* tetragonal Nb2Se [#129]: rVV10 volume 20 Å³/atom; vs experimental value: Nb2Se (C2/m): volume 18.51 Å³/atom (diffraction)
* Mn2SnS6 [C2/m]: r²SCAN+rVV10 volume 20 Å³/atom
* trigonal TiZr2HfN4 [#156]: PET-MAD-S 1.6 (machine-learned potential) volume 11 Å³/atom
* triclinic Hg2Cu4Si2S4Te3Se [#1]: DFT (PBEsol) volume 22 Å³/atom
* L12 Ni3Si: TM volume 10 Å³/atom
* orthorhombic IrRuHfSc [#44]: DFT (r2SCAN) volume 17 Å³/atom
* tetragonal Al4Ni3Ru2Ti [#99]: DFT (PBEsol) volume 13 Å³/atom
* tetragonal NiPd2Co2 [#107]: DFT (r2SCAN) volume 12 Å³/atom
* K4InBr5 [I4/m]: PET-OMAD-S (machine-learned potential) volume 35 Å³/atom
* rhombohedral PtCoGe4 [#166]: r²SCAN+rVV10 volume 16 Å³/atom
* orthorhombic LuYS3 [#63]: PET-MAD-S 1.6 (machine-learned potential) volume 22 Å³/atom
* Cs2Ag2CrTe4 [C2/m]: DFT (PBEsol) volume 31 Å³/atom
* tetragonal Mo2W2TiTa [#139]: EAM (force field) volume 16 Å³/atom
* orthorhombic Ga5PAs4 [#44]: DFT (r2SCAN) volume 22 Å³/atom
* Ti4WRh3 [P4/mmm]: DFT (r2SCAN) volume 15 Å³/atom
* trirutile Ta2ZnO6: AM05 volume 11 Å³/atom; vs experimental value: Ta2ZnO6 (Pbcn): volume 11.32 Å³/atom (diffraction)
* orthorhombic Ru3FeBe4Si4 [#44]: SevenNet-0 (machine-learned potential) volume 11 Å³/atom
* hexagonal AlNi3Ta2 [#194]: EAM (force field) volume 14 Å³/atom
* AuHS [Aem2]: rVV10 volume 19 Å³/atom
* orthorhombic SrSiO3 [#33]: r²SCAN+D3(BJ)-ATM volume 17 Å³/atom; vs experimental value: SrSiO3 (C2/c): volume 14.87 Å³/atom (293 K, diffraction)
* monoclinic Ge3Te4 [#12]: DFT (PBEsol) volume 27 Å³/atom
* tetragonal Cd4S2TeSe [#82]: DFT (r2SCAN) volume 29 Å³/atom
* CsCl-type TbMg: MACE-MPA-0 (machine-learned potential) volume 28 Å³/atom; vs experimental value: volume 27.35 Å³/atom (diffraction)
* CuV2F12 [P-1]: PET-OMat-S+D3(BJ) (machine-learned potential) volume 13 Å³/atom